Calculated properties

Within TM, HgMgSe₂ (space group #115) is found to have a ΔH_mix relative to MgSe (F4̄3m) and HgSe (F4̄3m) of 7.966 meV atom⁻¹.
Within hybrid DFT (HSE06), Pd₄YMg₃ (space group #123) is found to have a computed electronic band gap of 0.00 eV.
SnNb₂Se₆ (space group #164) was studied in HSE06+D3(BJ), where its frequency of the lowest Γ-point optical mode (negative values denote imaginary frequencies) equals 28.82 cm^-1.
Within DD-r²SCANH+SOC, Al₂GaIn₂N₅ (space group #119) is found to have a computed min. direct gap of 2.566 eV.
Rb₃CsH₄Po₄ (space group #44) was studied in HISS, where its average volume per atom equals 35.6 Å³/atom.
W₄Si₃Ge (space group #12) was studied in DFT-LDA, where its DOS within ~0.2 eV of E_F equals 0.590 states/eV per atom.
Within HSE03+SOC, LiSr2CuO4 (space group P4/mmm) is found to have a θ_D from elastic constants of 464.3 K.
Sn₂Cd₂AsP₃ (space group #5) was studied in DFT-LDA, where its average volume per atom equals 25.0 Å³/atom.
Within DFT (PBEsol), Ag₂Sc₂Ba₂Te₅Se (space group #38) is found to have a directionally averaged hole effective mass (harmonic mean) of 0.269 m₀, a Hill shear modulus of 24.43 GPa, a Young's modulus (Voigt–Reuss–Hill average) of 62.04 GPa, a frequency of the highest optical mode at Γ in the computed cell of 207.5 cm^-1, a ΔH_mix relative to BaScAgSe₃ (Cmcm) and BaScAgTe₃ (Cmcm) of -0.961 meV atom⁻¹ and a Voigt-Reuss-Hill Poisson ratio ν_VRH of 0.270.
Within DFT (PBEsol), MgMn4Sn (space group F-43m) is found to have a DOS within ~0.4 eV of E_F of 1.361 states/eV per atom.
pyrite-type platinum dioxide was studied in DFT (PBEsol), where its computed electronic band gap equals 0.00 eV. Measurements on PtO2 (P-3m1) find a band gap of 1.8 eV (nanostructure, quoted from Jin et al.).
Within DFT (PBEsol), Ti₂MoHfN₄ (space group #47) is found to have an average volume per atom of 10.0 Å³/atom.
Within hybrid DFT (HSE06), Cu₂CaSiS₄ (space group #121) (fixed SrCu₂SiS₄ cell) is found to have a computed min. direct gap of 2.672 eV.
Within AM05, CdZnS₂ (space group #115) is found to have a ΔH_mix relative to ZnS (F4̄3m) and CdS (F4̄3m) of 16.53 meV atom⁻¹.
CdKRbTe₂ (space group #119) was studied in mBEEF, where its enthalpy of formation equals -0.80 eV/atom.
Within DFT (r2SCAN), VSe (space group Pnma) (remark: doubtful) is found to have a bulk resistivity at room temperature of 64.0 μΩ·cm.